Computed values

crystal	symmetry	system	functional	result	experimental value
HgSnNAs	P3m1	-	DFT (PBE)	density ρ 7.239 g/cm³; avg. NN distance r<sub>NN</sub> 2.295 Å; cell length a 4.012 Å; unit-cell edge length c 6.716 Å; mean distance between the Sn site and its first-shell neighbors 2.076 Å	-
MgCu<sub>2</sub>O<sub>3</sub>	P3m1, #156	-	DFT (PBE)	density ρ 4.642 g/cm³; avg. NN distance r<sub>NN</sub> 1.961 Å; cell length a 3.244 Å; unit-cell edge length c 15.65 Å; mean distance between the copper site and the 4 closest atoms 1.980 Å	-
β-MgPd3	Pm-3m	-	DFT (PBEsol)	density ρ 9.574 g/cm³; avg. NN distance r<sub>NN</sub> 2.762 Å; cell length a 3.906 Å; mean distance between the magnesium site and the 12 closest atoms 2.762 Å	-
HfMoN<sub>2</sub>	P-3m1, #164	-	DFT (PBE)	density ρ 11.39 g/cm³; avg. NN distance r<sub>NN</sub> 2.229 Å; cell length a 2.962 Å; unit-cell edge length c 5.805 Å	-
Zr6BiSb	P-6m2	-	DFT (PBE)	density ρ 8.059 g/cm³; avg. NN distance r<sub>NN</sub> 3.131 Å; cell length a 6.320 Å; unit-cell edge length c 5.230 Å; mean distance between the zirconium site and the 12 closest atoms 3.172 Å	-
B1 ScN	-	ε<sub>biax</sub> = -1% in the (001) plane	DFT (PBEsol)	density ρ 4.466 g/cm³; avg. NN distance r<sub>NN</sub> 2.210 Å; shortest N nearest-neighbour distance 2.210 Å; distance from N to its farthest first-shell neighbor 2.244 Å; strain perpendicular to the (001) plane 0.502 %	unstrained ScN (cubic, Fm-3m): density = 4.21 g/cm³ (theoretical density)
ScP	P63/mmc	-	DFT (PBEsol)	density ρ 2.813 g/cm³; avg. NN distance r<sub>NN</sub> 2.581 Å; cell length a 4.471 Å; unit-cell edge length c 5.177 Å; mean distance between the scandium site and the 4 closest atoms 2.583 Å	ScP (NaCl type, Fm-3m): density = 3.365 g/cm³ (powder, x-ray density)
spinel Sc<sub>2</sub>MnSe<sub>4</sub>	-	uniaxial [001] strain of -3%	DFT (PBEsol)	density ρ 4.673 g/cm³; avg. NN distance r<sub>NN</sub> 2.528 Å; shortest Sc nearest-neighbour distance 2.669 Å; distance from Sc to its farthest first-shell neighbor 2.687 Å; average Poisson strain 1.198 %	-
SbNbO<sub>4</sub>	I-4m2, #119	-	DFT (PBEsol)	density ρ 5.203 g/cm³; avg. NN distance r<sub>NN</sub> 2.024 Å; cell length a 3.978 Å; unit-cell edge length c 11.24 Å; mean distance between the niobium site and the 6 closest atoms 2.005 Å	SbNbO4 (stibiocolumbite, Pna21): density = 5.68 g/cm³
SrSi	Cmcm, #63	-	DFT (PBEsol)	density ρ 3.584 g/cm³; avg. NN distance r<sub>NN</sub> 2.845 Å; cell length a 4.753 Å; length of lattice vector b 11.26 Å; unit-cell edge length c 4.006 Å; mean distance between the strontium site and the 15 closest atoms 3.615 Å	density = 3.39 g/cm³ (CrB type (CaSi isotype), single crystal), a = 4.826, b = 11.337, c = 4.052 Å (on the paper's own axes)
Zn<sub>2</sub>VGe<sub>2</sub>	Imm2, #44	-	DFT (PBEsol)	density ρ 6.516 g/cm³; avg. NN distance r<sub>NN</sub> 2.445 Å; cell length a 4.086 Å; length of lattice vector b 5.681 Å; unit-cell edge length c 7.179 Å; mean distance between the vanadium site and the 12 closest atoms 2.788 Å	-
Sn<sub>4</sub>Ge<sub>9</sub>C<sub>3</sub>	P3m1, #156	-	DFT (PBEsol)	density ρ 5.768 g/cm³; avg. NN distance r<sub>NN</sub> 2.244 Å; cell length a 3.864 Å; unit-cell edge length c 25.93 Å; mean distance between the carbon site and the 4 closest atoms 2.234 Å	-
ordered Mg<sub>0.8</sub>Zn<sub>0.2</sub>O	Immm, #71	-	DFT (LDA)	density ρ 4.433 g/cm³; avg. NN distance r<sub>NN</sub> 2.078 Å; cell length a 2.954 Å; length of lattice vector b 4.172 Å; unit-cell edge length c 14.75 Å; mean distance between the zinc site and the 6 closest atoms 2.103 Å	-
Mg4AsI5	P-62m	-	DFT (PBEsol)	density ρ 3.827 g/cm³; avg. NN distance r<sub>NN</sub> 2.709 Å; cell length a 8.285 Å; unit-cell edge length c 5.888 Å; mean distance between the iodine site and the 3 closest atoms 2.900 Å	-
CdIn<sub>2</sub>Se<sub>4</sub>	Ama2, #40	-	DFT (PBEsol)	density ρ 5.509 g/cm³; avg. NN distance r<sub>NN</sub> 2.590 Å; cell length a 8.276 Å; length of lattice vector b 8.259 Å; unit-cell edge length c 11.61 Å	CdIn2Se4 (P-42m): density = 5.54 g/cm³ (direct experimental density, not x-ray)
AgNbO<sub>3</sub>	Fd-3m, #227	-	DFT (PBE)	density ρ 5.681 g/cm³; avg. NN distance r<sub>NN</sub> 2.126 Å; cell length a 10.52 Å; mean distance between the niobium site and the 6 closest atoms 1.988 Å	AgNbO3 (perovskite type): density = 6.782 g/cm³ (X-ray cell volume)